At the GFN1-xTB (tight binding) level, Ge$_7$C (space group C2/m) shows a softest optical mode frequency at q = 0 (negative if unstable) of 45.94 cm^-1.

At the DFT (LDA) level, Hg$_2$MgSTe$_2$ (space group Imm2) (remark: doubtful: the pseudopotential, basis or grid may have caused an error) shows a softest optical mode frequency at q = 0 (negative if unstable) of 10.04 cm^-1.

According to DFT-PBE, lithium chloride (space group P6$_3$/mmc) has a softest optical mode frequency at q = 0 (negative if unstable) of 110.1 cm^-1, an average high-frequency dielectric constant of 2.960, a zero-frequency electronic refractive index (directional average) of 1.720 and a Δn (n$_e$ − n$_o$) of -0.003. In experiments on LiCl (NaCl type, Fm-3m), the electronic permittivity is 2.7 (infrared reflectivity oscillator fit) and the refractive index is 1.662 (at 589 nm, 291 K).

At the DFT-PBE level, BaSnO$_2$Se (space group P4/mmm) shows a softest optical mode frequency at q = 0 (negative if unstable) of -120.8 cm^-1.

At the DFT-PBE level, RuCoAl$_2$ (space group Fm-3m) shows a softest optical mode frequency at q = 0 (negative if unstable) of 213.7 cm^-1.

At the PET-OMat-S (machine-learned potential) level, Cd$_7$Se$_2$Te$_5$ (space group R3m) shows a softest optical mode frequency at q = 0 (negative if unstable) of 16.83 cm^-1.

According to DFT-PBE, CuPt-type In$_{0.5}$Al$_{0.5}$P ((0001)-plane biaxial strain: -4.5%) has a softest optical mode frequency at q = 0 (negative if unstable) of 72.60 cm^-1.

According to DFT-PBEsol, GeSi$_2$N$_4$ (space group Imma) ([010], [001] shear strain component = +1.12%) has a softest optical mode frequency at q = 0 (negative if unstable) of 171.1 cm^-1, an average high-frequency dielectric constant of 5.806 and a zero-frequency electronic refractive index (directional average) of 2.409.

According to DFT-PBEsol, C$_3$Si$_5$ (space group Amm2) has a softest optical mode frequency at q = 0 (negative if unstable) of 90.98 cm^-1.

At the PET-OMAD-S+D3(BJ) (machine-learned potential) level, zinc-blende copper(I) chloride (uniaxial [110] strain of +1.5%) shows a softest optical mode frequency at q = 0 (negative if unstable) of 183.4 cm^-1.

According to MACE-MPA-0 (machine-learned potential), Al$_2$NiCu (space group Fm-3m) has a softest optical mode frequency at q = 0 (negative if unstable) of 129.8 cm^-1.

According to MACE-MPA-0 (machine-learned potential), HfTa$_2$NbO$_8$ (space group Imm2) has a softest optical mode frequency at q = 0 (negative if unstable) of 60.83 cm^-1.

According to vdW-DF-cx, MgZn$_2$O$_3$ (space group P3m1) (+1.5% biaxial strain parallel to (0001), zero out-of-plane strain) has a softest optical mode frequency at q = 0 (negative if unstable) of 87.55 cm^-1.

At the DFT-PBE level, ScGaN2 (space group P3m1) (on the lattice of ScInN2) shows a softest optical mode frequency at q = 0 (negative if unstable) of 145.0 cm^-1 and an average high-frequency dielectric constant of 7.444.

At the PET-OMat-S (machine-learned potential) level, Zr$_6$BSnSi (space group P-6) shows a softest optical mode frequency at q = 0 (negative if unstable) of 107.5 cm^-1.

At the DFT-PBEsol level, a sheet of GeSe (+2% biaxial strain in its plane) shows a softest optical mode frequency at q = 0 (negative if unstable) of 63.12 cm^-1.

At the DFT-r2SCAN level, D022 MoAl$_3$ shows a softest optical mode frequency at q = 0 (negative if unstable) of 203.9 cm^-1.

At the DFT-PBEsol level, dyscrasite (Ag$_3$Sb) (space group Pmm2) shows a softest optical mode frequency at q = 0 (negative if unstable) of 60.64 cm^-1.

At the rigid-ion Morse (force field) level, ordered Ge$_{0.25}$Si$_{0.75}$O$_2$ (space group Immm) (+3% biaxial strain parallel to (010), zero out-of-plane strain) shows a softest optical mode frequency at q = 0 (negative if unstable) of -171.8 cm^-1.

At the DFT-PBEsol level, TaSbO$_5$ (space group Pm) ((001)-plane biaxial strain: -3%) shows a softest optical mode frequency at q = 0 (negative if unstable) of 87.91 cm^-1, an average high-frequency dielectric constant of 4.542 and a zero-frequency electronic refractive index (directional average) of 2.131.

According to SevenNet-l3i5 (machine-learned potential), zinc orthotellurate (space group R3) has a softest optical mode frequency at q = 0 (negative if unstable) of 91.06 cm^-1.

At the DFT-PBE level, wurtzite gallium phosphide (space group P6$_3$mc) shows a softest optical mode frequency at q = 0 (negative if unstable) of 77.28 cm^-1.

At the PET-MAD-S 1.6 (machine-learned potential) level, ordered In$_{0.5}$Al$_{0.5}$P$_{0.5}$Sb$_{0.375}$As$_{0.125}$ (space group R3m) ((0001)-plane biaxial strain: -0.5%) shows a softest optical mode frequency at q = 0 (negative if unstable) of 40.81 cm^-1.

According to MACE-MPA-0 (machine-learned potential), TaNb$_5$N$_6$ (space group P-6) has a softest optical mode frequency at q = 0 (negative if unstable) of 103.1 cm^-1.

At the SevenNet-l3i5 (machine-learned potential) level, Mg$_4$ZrSiO$_8$ (space group C2/m) shows a softest optical mode frequency at q = 0 (negative if unstable) of 108.9 cm^-1.

At the PET-OMAD-S (machine-learned potential) level, ZrNbSiGe (space group Pmm2) shows a softest optical mode frequency at q = 0 (negative if unstable) of 55.66 cm^-1.

At the SevenNet-l3i5 (machine-learned potential) level, Rb$_2$ZnCoCl$_6$ (space group P-3m1) shows a softest optical mode frequency at q = 0 (negative if unstable) of 25.76 cm^-1.

At the SevenNet-l3i5 (machine-learned potential) level, Li$_2$HfMoO$_4$ (space group P-6m2) shows a softest optical mode frequency at q = 0 (negative if unstable) of 27.59 cm^-1.

At the DFT-PBEsol level, CuS (space group P42/mmc) shows a softest optical mode frequency at q = 0 (negative if unstable) of 124.5 cm^-1.

At the DFT-PBE level, high-temperature clinoenstatite (magnesium metasilicate) (space group C2/c) (uniaxial [100] strain of +0.5%) shows a softest optical mode frequency at q = 0 (negative if unstable) of 118.4 cm^-1, an average high-frequency dielectric constant of 2.780 and a zero-frequency electronic refractive index (directional average) of 1.667. When unstrained MgSiO3 (Pbca) is measured, the electronic permittivity is 2.69 (along b, 60 K, polarised infrared reflectance). When unstrained MgSiO3 (clinoenstatite, P21/c) is measured, the refractive index is 1.66 (at 589 nm).

At the PBE+D3(BJ) level, Sb$_2$S$_2$Te (space group I4/mmm) shows a softest optical mode frequency at q = 0 (negative if unstable) of -63.64 cm^-1.

According to GFN1-xTB (tight binding), Al$_5$NP$_3$As (space group Imm2) has a softest optical mode frequency at q = 0 (negative if unstable) of 62.26 cm^-1.